First-principles data

| Formula | Space group | Case | Functional | Remark | Result | lab value |
|---|---|---|---|---|---|---|
| Ag1 Mg1 Pd2 | Fm-3m, No. 225 | - | PET-OMat-S (machine-learned potential) | - | lowest optical phonon frequency at Γ (imaginary shown as negative) 120.4 1/cm | - |
| Al2SSe2 | Imm2 | - | r2SCAN | doubtful: two programs disagree under PBEsol | mean atomic volume 24 A^3/atom | - |
| BeO | Pm-3n | - | r2SCANh | - | theoretical lowest direct band-gap energy E_dir 6.687 eV | BeO (P63mc): band gap = 10.5 eV (300 K, average over anisotropy) |
| B1 C1 Hf1 | P63/mmc, No. 194 | - | PET-OMat-S (machine-learned potential) | - | stiffness matrix element C44 150.5 GPa; polycrystalline Poisson's ratio ν (Hill average) 0.230; polycrystalline longitudinal elastic wave velocity vl 6.051 km s⁻¹; transverse sound velocity vt of the polycrystalline aggregate 3.584 km s⁻¹; elastic Debye temperature θD 559.0 K | - |
| AlTaO4 | I41/a | - | r2SCAN | without LO-TO splitting | highest phonon wavenumber at q = 0 (without LO–TO splitting) 835 1/cm | - |
| B4PAsSb2 | R3m | -0.5% uniaxial strain along [11-20] | HSE06 | - | mean lateral strain ε_lat 0.069 % | - |
| F6 Pb1 Pd1 | R-3, No. 148 | +1% biaxial strain in the (0001) plane | HSE06 | doubtful: it relaxed to a cell whose proportions differ from the given one's by over 8%; without LO-TO splitting | highest phonon wavenumber at q = 0 (without LO–TO splitting) 576 1/cm | - |
| Ca1 Ga2 Zn1 | R-3m, No. 166 | - | AM05 | - | DOS within ~0.2 eV of EF 0.345 states/eV per atom; mean Fermi speed 7.703 10⁵ m/s | - |
| tin(IV) nitride (Sn3N4) | R-3m, No. 166 | - | WC | - | ΔEf 0.2 eV/atom | - |
| ordered SnPbS0.5Se1.5 | R3m, No. 160 | - | MACE-MPA-0 (machine-learned potential) | - | stiffness matrix element C44 25.78 GPa; polycrystalline Poisson's ratio ν (Hill average) 0.322; polycrystalline longitudinal elastic wave velocity vl 3.202 km s⁻¹; transverse sound velocity vt of the polycrystalline aggregate 1.641 km s⁻¹; elastic Debye temperature θD 179.7 K | - |
| Cu1 Si2 | Fm-3m, No. 225 | - | PBEsol+SOC | - | DOS within ~0.2 eV of EF 0.357 states/eV per atom | - |
| Be2 S1 Se2 Zn1 | Cmc21, No. 36 | - | mBEEF | - | directional harmonic mean hole mass ⟨1/mh*⟩⁻¹ 0.572 m_e | - |
| B2 Co3 Ga2 | Cmmm, No. 65 | - | HSE06 | - | theoretical band-gap energy 0.0 eV | - |
| Mo1 Ru1 Ta1 V1 | P4mm, No. 99 | +1.5% biaxial strain in the (100) plane, other dimensions held | PBEsol | - | DOS within ~0.2 eV of EF 0.480 states/eV per atom; mean Fermi speed 3.562 10⁵ m/s; strain-induced change in total energy 12.29 meV/atom; average in-plane stress (tensile positive) 8.569 GPa | - |
| strontium zinc oxide (SrZnO2) | P3121, No. 152 | - | BEEF-vdW | - | theoretical band-gap energy 2.3 eV | SrZnO2 (Pnma): band gap = 3.95 eV (nanostructure, optical absorption edge) |
| Al2 Ga1 Lu1 O6 | R3m, No. 160 | - | AM05 | - | directional harmonic mean hole mass ⟨1/mh*⟩⁻¹ 0.931 m_e | - |
| ordered LaSn0.25Ge0.75 | Cm, No. 8 | - | SevenNet-l3i5 (machine-learned potential) | - | mean atomic volume 29 A^3/atom | - |
| K2 Pt3 Se4 | Fmmm, No. 69 | - | PBEsol | - | directional harmonic mean hole mass ⟨1/mh*⟩⁻¹ 0.493 m_e; arithmetic mean of the Voigt and Reuss shear moduli 7.41 GPa; isotropic Young's modulus in the Voigt–Reuss–Hill (VRH) scheme 20.11 GPa; polycrystalline Poisson's ratio ν (Hill average) 0.357; polycrystalline longitudinal elastic wave velocity vl 2.171 km s⁻¹ | - |
| ordered In0.25Ga0.75P0.75Sb0.25 | P3m1, No. 156 | -1.6% biaxial strain in the (11-20) plane | HSEsol+SOC | doubtful: the gap is so narrow that the bands may be crossed or inverted | theoretical lowest direct band-gap energy E_dir 0.082 eV | - |
| Ba2Tl2O5 | Ima2 | - | PBEsol | - | lowest optical phonon frequency at Γ (imaginary shown as negative) -202.0 1/cm | - |
| Cs5AuO2Te | P4/mmm | - | LAK | doubtful: it includes the strain energy of another functional's geometry | ΔEf -1.2 eV/atom | - |
| Mg1 Se7 Y4 | Cm, No. 8 | - | revPBE0 | - | theoretical lowest direct band-gap energy E_dir 2.606 eV | - |
| K2 S4 Sn1 Sr1 | I-42m, No. 121 | -4.5% biaxial strain in the (001) plane | r2SCAN+D3(BJ) | - | static relative permittivity 9 | - |
| chalcopyrite magnesium silicon nitride | - | - | SCAN | - | ΔEf -1.4 eV/atom | - |